Calculated properties

Calculations on a Se substitutional on P (SeP) in K$_{4}$ZnP$_{2}$ (space group R$\bar{3}$m, #166) (1-in-8 replacement) with DFT-HSE06 yield a calculated widest gap near the Fermi level of 1.075 eV, a calculated gap between filled and empty levels of 0.000 eV and a largest spin moment on one atom of 0.017 μB.
With rev-vdW-DF2, we obtain for an As substitutional on Se (AsSe) (next to 3 W) in ordered W$_{0.5}$Mo$_{0.5}$Se$_{2}$ (space group P$\bar{6}$m2, #187) (1-in-16 replacement) a calculated widest gap near the Fermi level of 0.570 eV and a calculated gap between filled and empty levels of 0.000 eV. When W0.5Mo0.5Se2 (monolayer, P63/mmc) is measured, the optical gap is 1.57 eV (monolayer, 300 K, photoluminescence).
Calculations on a Cd substitutional on Al (CdAl) (site 1 of 2) in ordered In$_{0.25}$Ga$_{0.25}$Al$_{0.5}$P (space group R3m, #160) (1-in-8 replacement) with DFT (LDA) yield a calculated widest gap near the Fermi level of 1.066 eV and a calculated gap between filled and empty levels of 0.000 eV.
With r²SCAN+rVV10, we obtain for a neutral O vacancy in Al2CO (space group P-6m2) (32-atom cell) a calculated widest gap near the Fermi level of 1.747 eV and a calculated gap between filled and empty levels of 1.747 eV.
With DFT-PBE, we obtain for a Sn substitutional on Ga (SnGa) (site 2 of 2) in ordered In$_{0.2}$Ga$_{0.4}$Al$_{0.4}$As (space group Imm2, #44) (1-in-6 replacement) a calculated widest gap near the Fermi level of 0.263 eV and a calculated gap between filled and empty levels of 0.000 eV.
With DFT (LDA), we obtain for a Li substitutional on Ge (LiGe) in orthorhombic germanium(II) sulfide (dopant: Li, 6.25%) a calculated widest gap near the Fermi level of 1.151 eV and a calculated gap between filled and empty levels of 0.000 eV. In the lab, undoped GeS (B16, Pnma) shows a band gap of 1.77 eV.
Calculations on the neutral Se vacancy (VSe) (site 1 of 3) in ordered WS$_{0.5}$Se$_{1.5}$ (space group P3m1, #156) (24 atoms per supercell) with DFT-HSE06 yield a calculated widest gap near the Fermi level of 1.086 eV and a calculated gap between filled and empty levels of 1.086 eV.
With rSCAN, we obtain for GeHfO$_{4}$ (space group P6$_{3}$mc, #186) a calculated widest gap near the Fermi level of 5.147 eV and a calculated gap between filled and empty levels of 5.147 eV.